crystal & space group & system & theory & energy of formation [eV per atom] & expt. \\
\hline
Co8MnY3 & R3m, No. 160 & - & r2SCAN & -0.1 & - \\
HoRh6GeSi3 & P-6m2 & - & r2SCAN & -1.0 & - \\
F$_{6}$Mg$_{2}$Mn & P$\bar{3}$1m, #162 & - & r2SCAN+rVV10 & -3.5 & - \\
lanthanum stannate & P2$_{1}$/c, #14 & - & r2SCAN+rVV10 & -2.7 & La2Sn2O7 (Fd-3m): formation enthalpy -3091 kJ/mol (drop solution calorimetry with the oxides' enthalpies) \\
LuNi & Pnma & - & r2SCAN & -0.5 & formation enthalpy -95 kJ/mol (give or take 0.023, by high-temperature direct synthesis calorimetry) \\
N$_{2}$SnTi$_{3}$ & P6$_{3}$/mmc, #194 & - & r2SCAN & -1.4 & - \\
CSc$_{8}$Zr$_{24}$ & P4/mmm, #123 & non-spin-polarized & r2SCAN & 0.0 & - \\
neodymium gallium oxide & Pnma, #62 & - & HSE06 & -2.8 & - \\
Tl3SbO4 & P63 & - & r2SCAN+rVV10 & -1.1 & - \\
Ba$_{16}$FeMo$_{8}$O$_{48}$Sc$_{7}$ & Fmmm, #69 & - & r2SCAN+U & -3.0 & - \\
thallic fluoride & Immm, #71 & - & r2SCAN & -1.9 & TlF3 (Pnma): formation enthalpy -573.2 kJ/mol (298 K) \\
B$_{8}$InPd$_{15}$ & Cm, #8 & - & r2SCAN & -0.2 & - \\